antifluorite sodium selenide | DFT (LDA) | volume: 24.5 Å3/atom [expt.: volume = 26.31 Å³/atom (diffraction)]
Cd3Cu2ZnO6 (space group C2) | DFT-PBEsol (remark: without LO-TO splitting) | highest-frequency Γ mode without LO–TO splitting: 561 cm⁻¹
TiMoN2 (space group Pmmn) | DFT-PBEsol | calculated bandgap: 0.00 eV
Ta3NbC2 (space group Pm) | PBEsol+DMFT | largest long-lived d-shell local moment in the paramagnetic state: 0.044 Bohr magnetons | largest unscreened (instantaneous) d-shell local moment: 1.679 Bohr magnetons | mass enhancement m*/m: 1.023
InSeF (space group C2/m) | r2SCAN+D3(BJ) | cell parameter a: 12.17 angstrom | cell length b: 3.853 angstrom | lattice parameter c: 5.942 angstrom | density: 5.526 g/cm³ | avg. NN distance rNN: 2.289 angstrom | cell angle beta (conventional cell): 113.4 degrees
AlSnTe3 (space group P-31m) | DFT (LDA) | me*: 0.09 mₑ
In4Al3P6Bi (space group Cm) | PET-MAD-S 1.6 (machine-learned potential) | lowest zone-center optical phonon frequency (negative if imaginary): 41.15 cm⁻¹
GaAl3As2PSb (space group Pm), -0.5% biaxial strain in the (001) plane | r2SCAN+D3(BJ) | calculated direct band gap: 0.563 eV